DFT results

CsTlBr4 (P212121)
functional: DFT (r2SCAN)
refractive index for polarisation parallel to the a-axis: 1.887
index of refraction for b-polarized light: 1.888
refractive index n_c (E ∥ c): 1.894

InGaS3 (Cmc21)
functional: DFT (r2SCAN)
refractive index for polarisation parallel to the a-axis: 2.517
index of refraction for b-polarized light: 2.246
refractive index n_c (E ∥ c): 2.541

Sr2As6O11 (P1)
functional: DFT (r2SCAN)
RI for light linearly polarised in the direction θ = 12° (from z), φ = 64° (from x): 1.812
RI for light linearly polarised in the direction θ = 86° (from z), φ = −47° (from x): 1.944
RI for light linearly polarised in the direction θ = 78° (from z), φ = −138° (from x): 1.988

SrBi2O4 (I41)
functional: DFT (r2SCAN)
ordinary index of refraction n_o (E ⊥ c): 2.136
refractive index n_c (E ∥ c): 2.135

alpha-PtO2 (P63mc)
functional: DFT (r2SCAN)
ordinary index of refraction n_o (E ⊥ c): 3.100
refractive index n_c (E ∥ c): 1.892

Cu2MgSiTe3S (Cm)
functional: DFT (r2SCAN)
RI for light linearly polarised in the direction θ = 89° (from z), φ = 180° (from x): 2.813
index of refraction for b-polarized light: 2.911
RI for light linearly polarised in the direction θ = 1° (from z), φ = 0° (from x): 3.014

SnSe2 (I-42d)
functional: r2SCAN and r2SCAN+rVV10
ordinary index of refraction n_o (E ⊥ c): 2.594
refractive index n_c (E ∥ c): 2.731
observed: SnSe2 (P-3m1): refractive index 3.26 (in the basal plane), refractive index 2.88 (along c)

Cu3TeS3F (R3m)
functional: DFT (r2SCAN)
ordinary index of refraction n_o (E ⊥ c): 3.308
refractive index n_c (E ∥ c): 2.643

kesterite Ag2ZnGeS4
functional: DFT (r2SCAN)
ordinary index of refraction n_o (E ⊥ c): 2.564
refractive index n_c (E ∥ c): 2.511

SmMg2H7 (P41212)
functional: DFT (r2SCAN)
ordinary index of refraction n_o (E ⊥ c): 2.390
refractive index n_c (E ∥ c): 2.424

MgScO(BO3) (Pmc21)
functional: DFT (r2SCAN)
refractive index for polarisation parallel to the a-axis: 1.794
index of refraction for b-polarized light: 1.860
refractive index n_c (E ∥ c): 1.796

Pb2ZrTiO6 (P4mm)
functional: DFT (r2SCAN)
ordinary index of refraction n_o (E ⊥ c): 2.425
refractive index n_c (E ∥ c): 2.358
observed: PbZr0.5Ti0.5O3 (alloy, P4mm): refractive index 2.54 (film, ellipsometry at 633 nm)

MgScAlO4 (R3m)
functional: DFT (r2SCAN)
ordinary index of refraction n_o (E ⊥ c): 1.882
refractive index n_c (E ∥ c): 1.778
observed: MgScAlO4 (YbFe2O4 type, R-3m): refractive index 1.8409 (single crystal, at 589 nm, in the basal plane, variable angle spectroscopic ellipsometry), refractive index 1.7726 (single crystal, at 589 nm, along c, variable angle spectroscopic ellipsometry)

Al2CO (I-42d)
functional: DFT (r2SCAN)
ordinary index of refraction n_o (E ⊥ c): 2.265
refractive index n_c (E ∥ c): 2.228
observed: Al2CO (hexagonal, P63mc): refractive index 2.11 (at 589 nm, in the basal plane), refractive index 2.16 (at 589 nm, along c)

defect chalcopyrite CdGa2Se4
functional: r2SCAN and r2SCAN+rVV10
ordinary index of refraction n_o (E ⊥ c): 2.572
refractive index n_c (E ∥ c): 2.578

Ge2ON2 (Cmc21)
functional: DFT (r2SCAN)
refractive index for polarisation parallel to the a-axis: 1.897
index of refraction for b-polarized light: 1.966
refractive index n_c (E ∥ c): 2.010
observed: Ge2ON2 (phase not stated): refractive index 1.8 (film, GeO2 layer nitrided by long ammonia anneal)

RbGe3NbO9 (P-6c2)
functional: DFT (r2SCAN)
ordinary index of refraction n_o (E ⊥ c): 1.739
refractive index n_c (E ∥ c): 1.839

MoTe2 (P-6m2)
functional: r2SCAN and r2SCAN+rVV10
ordinary index of refraction n_o (E ⊥ c): 4.112
refractive index n_c (E ∥ c): 2.280
observed: MoTe2 (2H, P63/mmc): refractive index 4.84 (at 1550 nm, in the basal plane, spectroscopic ellipsometry), refractive index 3.3 (at 1550 nm, along c, spectroscopic ellipsometry)

CaZnOS (P63mc)
functional: DFT (r2SCAN)
ordinary index of refraction n_o (E ⊥ c): 2.154
refractive index n_c (E ∥ c): 2.009

Ti3SnO8 (P2)
functional: DFT (r2SCAN)
index of refraction for b-polarized light: 2.315
RI for light linearly polarised in the direction θ = 14° (from z), φ = 0° (from x): 2.470
RI for light linearly polarised in the direction θ = 76° (from z), φ = 180° (from x): 2.485

CaSb2F12 (C2)
functional: r2SCAN and r2SCAN+rVV10
RI for light linearly polarised in the direction θ = 64° (from z), φ = 0° (from x): 1.440
index of refraction for b-polarized light: 1.440
RI for light linearly polarised in the direction θ = 26° (from z), φ = 180° (from x): 1.444

C6H6CaCl2N2O (Pc)
functional: DFT (r2SCAN)
RI for light linearly polarised in the direction θ = 65° (from z), φ = 0° (from x): 1.502
index of refraction for b-polarized light: 1.663
RI for light linearly polarised in the direction θ = 25° (from z), φ = 180° (from x): 1.709

Li2BeSiO4 (Pc)
functional: DFT (r2SCAN)
RI for light linearly polarised in the direction θ = 4° (from z), φ = 0° (from x): 1.624
index of refraction for b-polarized light: 1.635
RI for light linearly polarised in the direction θ = 86° (from z), φ = 180° (from x): 1.640
observed: refractive index 1.633 (at 589 nm, greatest principal value)

ordered ZnTe0.5Se0.5 (I-42d)
functional: r2SCAN and r2SCAN+rVV10
ordinary index of refraction n_o (E ⊥ c): 2.678
refractive index n_c (E ∥ c): 2.686

GaPSe3S (P1)
functional: DFT (r2SCAN)
RI for light linearly polarised in the direction θ = 71° (from z), φ = −100° (from x): 2.474
RI for light linearly polarised in the direction θ = 83° (from z), φ = −7° (from x): 2.514
RI for light linearly polarised in the direction θ = 20° (from z), φ = 104° (from x): 2.571

BaSrMgSbAs (Cmc21)
functional: r2SCAN and r2SCAN+rVV10
refractive index for polarisation parallel to the a-axis: 2.939
index of refraction for b-polarized light: 2.846
refractive index n_c (E ∥ c): 2.913

MgZnTi2O6 (R3)
functional: DFT (r2SCAN)
ordinary index of refraction n_o (E ⊥ c): 2.283
refractive index n_c (E ∥ c): 2.037

BeCdSn2P4 (I-4)
functional: DFT (r2SCAN)
ordinary index of refraction n_o (E ⊥ c): 3.215
refractive index n_c (E ∥ c): 3.222

InAl2Sb3 (Cc)
functional: r2SCAN and r2SCAN+rVV10
RI for light linearly polarised in the direction θ = 39° (from z), φ = 180° (from x): 3.349
index of refraction for b-polarized light: 3.363
RI for light linearly polarised in the direction θ = 51° (from z), φ = 0° (from x): 3.373

Cd4Te2SeS (I-42m)
functional: DFT (r2SCAN)
ordinary index of refraction n_o (E ⊥ c): 2.627
refractive index n_c (E ∥ c): 2.622

Ta3SBr7 (Cm)
functional: DFT (r2SCAN)
refractive index n_z for z-polarised light: 2.112
refractive index for polarisation parallel to the a-axis: 2.586
index of refraction for b-polarized light: 2.596

Hf2(AsO4)2(SO4) (Cc)
functional: DFT (r2SCAN)
RI for light linearly polarised in the direction θ = 16° (from z), φ = 0° (from x): 1.650
index of refraction for b-polarized light: 1.677
RI for light linearly polarised in the direction θ = 74° (from z), φ = 180° (from x): 1.677